Task: estimate the r2SCAN result for B8 MgTe.
Answer: calculated electronic band gap 1.4 eV
Experimentally, MgTe (F-43m) has a band gap of 3.6 eV.

Q: What does PET-OMat-S (machine-learned potential) give for PtNiCo₁₂Rh₂ (space group #139)?
A: The incompressibility is 151 GPa.

Task: estimate the HSE06@PBE result for La₄Se₃SO₄ (space group #8).
Answer: calculated electronic band gap 1.4 eV

Task: estimate the HSE06 result for the (001) surface of beta-PtO2 (space group Pnnm) (6.3 Å film) (remark: doubtful).
Answer: E_vac − E_VBM 6.2 eV

Q: What does rev-vdW-DF2 give for the point defect As_Te (site 2 of 5) in ordered Sb₂Se₀.₅Te₂.₅ (space group #160) (As doping level: 20%)?
A: The calculated occupied-unoccupied gap is 0.000 eV.

Task: estimate the PET-OMAD-S (machine-learned potential) result for Mo₃N₂ (space group #167).
Answer: volume 11 Å^3/atom

Task: estimate the r2SCAN result for the point defect Ir_Pt in PdPt₂Ti₂ (space group #127) (site fraction 1/12).
Answer: length of lattice vector a 7.329 Å, length of lattice vector c 2.968 Å, mean distance between the dopant and its 11 nearest neighbours 2.724 Å and volume change per atom -0.315 %

Q: What does mBEEF give for Bi substituting for Te (site 1 of 3) in Ta2Mo2Se5Te3 (space group P3m1) (1 in 9)?
A: The electronic DOS in a window of about ±0.4 eV centered on the Fermi energy is 0.364 states/eV per atom, the DOS spin polarization near EF is -1.75 %, the total spin magnetic moment of the cell is 2.416 μB and the highest spin moment of any atom is 0.482 μB.

Task: estimate the LDA result for NiPS(100) surface (space group #29) (film thickness 10.9 Å).
Answer: electron work function 5.2 eV

Task: estimate the HSE06 result for Cs4Mg2Cd2Sb3As (space group Fmm2) (remark: doubtful: it includes the strain energy of another functional's geometry).
Answer: ΔE_mix vs. P4̄m2 Cs₂MgCdAs₂ and P4̄m2 Cs₂MgCdSb₂ 7.349 meV atom⁻¹

Task: estimate the r2SCAN result for the (101) surface of Ru2CuAl3 (space group P4/mmm) (11.4 Å film).
Answer: electron work function 3.9 eV

Q: What does r2SCAN give for Ni₂SiO₄ (space group #227)?
A: The ΔHf is -2.0 eV per atom.
Experimentally, it has a formation enthalpy of -1390 kJ/mol (powder, 298.15 K).

Q: What does PBEsol give for the point defect C_N in Hf₅BN₄ (space group #87) (site fraction 1/12)?
A: The substitution energy is 1.6 eV.

Q: What does PET-OMat-S (machine-learned potential) give for Pd₈SbTe₂ (space group #12)?
A: The volume is 17 Å^3/atom.

Q: What does MACE-MPA-0 (machine-learned potential) give for RbAuO (space group I4/mmm)?
A: The ΔHf is -0.9 eV per atom.

Q: What does PBEsol give for Ga₂Co₄Ca₃(010) surface (space group #12) (film thickness 6.1 Å)?
A: The surface energy per unit area is 1.4 J m-2.

Task: estimate the MGGAC result for CoZrSi₃(100) surface (space group #65) (film thickness 7.6 Å).
Answer: electron work function 4.7 eV

Task: estimate the HSE06 result for the point defect Au_Si in ZnSiO₃ ilmenite (site fraction 1/8).
Answer: calculated occupied-unoccupied gap 2.123 eV, total spin magnetic moment of the cell 1 μB and highest spin moment of any atom 0.385 μB

Q: What does PBEsol give for RhAs₂(001) surface (space group #14) (film thickness 8.4 Å)?
A: The electron work function is 4.9 eV.

Task: estimate the HSE06 result for Mn substituting for Cr in CrAuF6 (space group R-3) (1 in 4) (remark: doubtful).
Answer: calculated maximum gap around the Fermi energy 0.667 eV

Task: estimate the HSE06 result for Fe₃B₂(101) surface (space group #127) (film thickness 3.8 Å).
Answer: magnetization M 1.6 μB/atom

Task: estimate the r2SCAN+SOC result for the point defect Cs_Rb in Mo₃RbS₃ (space group #176) (site fraction 1/4).
Answer: substitution energy -0.1 eV

Q: What does r2SCAN+rVV10 give for the point defect S_Te⁰ in PtSTe (space group #12) (supercell size: 36 atoms)?
A: The mean radial displacement of the defect's first coordination shell (positive outward) is -0.046 Å and the maximum atomic displacement in the host lattice is 0.094 Å.

Task: estimate the PBEsol result for TiCs₂F₆(110) surface (space group #225) (film thickness 12.7 Å).
Answer: CBM depth below vacuum 3.3 eV

Task: estimate the r2SCAN result for Ti₂LaBa₂O₇ (space group #139).
Answer: electronic DOS in a window of about ±0.4 eV centered on the Fermi energy 0.299 states/eV per atom

Q: What does r2SCAN give for SnAuPd₃ (space group #15)?
A: The length of lattice vector a is 4.765 Å, the cell parameter along the b axis is 14.87 Å, the length of lattice vector c is 4.779 Å, the D_calc is 12.85 g/cc, the mean nearest-neighbor separation is 2.770 Å and the lattice angle β of the conventional cell is 104.2 °.

Q: What does r2SCAN give for the point defect Li_Ir in CuAu-type IrNb (site fraction 1/16)?
A: The length of lattice vector a is 2.868 Å, the length of lattice vector c is 3.858 Å, the mean distance between the dopant and its 12 nearest neighbours is 2.859 Å and the volume change per atom is 0.210 %.

Q: What does PBEsol give for SnNi₃(101̄0) surface (space group #194) (film thickness 9.1 Å)?
A: The surface energy per unit area is 1.6 J m-2.

Task: estimate the PBEsol result for the point defect Tiᵢ⁰ in TiAlCuS₄ (space group #74) (28 atoms per supercell, pure elements as reference).
Answer: ΔEf -0.9 eV

Q: What does PBEsol give for RhZn8 (space group I4/mmm)?
A: The ΔHf is -0.1 eV per atom.

Q: What does r2SCAN give for Pd₃Co₃Fe₂(112̄0) surface (space group #156) (film thickness 6.6 Å)?
A: The surface energy per unit area is 2.0 J m-2.

Q: What does LDA give for a freestanding sheet of TiP₂O₆F₂ (space group #164) (number of layers: 2)?
A: The E_vac − E_VBM is 8.0 eV.